Calculated properties

- BeICl [C2/m]: r2SCAN+rVV10 volume 30.3 Å³/atom
- BaPtBr4 [I4/mcm]: rev-vdW-DF2 volume 32.4 Å³/atom
- PbLaSe [P4/nmm]: r2SCAN volume 29.8 Å³/atom
- hydrophilite (calcium chloride): r2SCAN+rVV10 volume 27.4 Å³/atom; vs expt.: volume = 28.09 Å³/atom (diffraction)
- ScTiN2 [I4_1/amd]: PBEsol volume 10.1 Å³/atom
- OsBe4Si [P-6m2]: r2SCAN volume 9.3 Å³/atom
- BaGaSnH [P-3m1]: r2SCAN volume 24.3 Å³/atom
- RbMoO3F [Cm]: LDA volume 15.4 Å³/atom
- Rb3UTaO7 [Cmcm]: r2SCAN volume 16.6 Å³/atom
- NaSbTe2 [Fd-3m]: r2SCAN volume 31.6 Å³/atom
- Si2P4O3F2 [C2]: r2SCAN+rVV10 volume 18.4 Å³/atom
- HfTiBe2 [Fm-3m]: r2SCAN volume 13.9 Å³/atom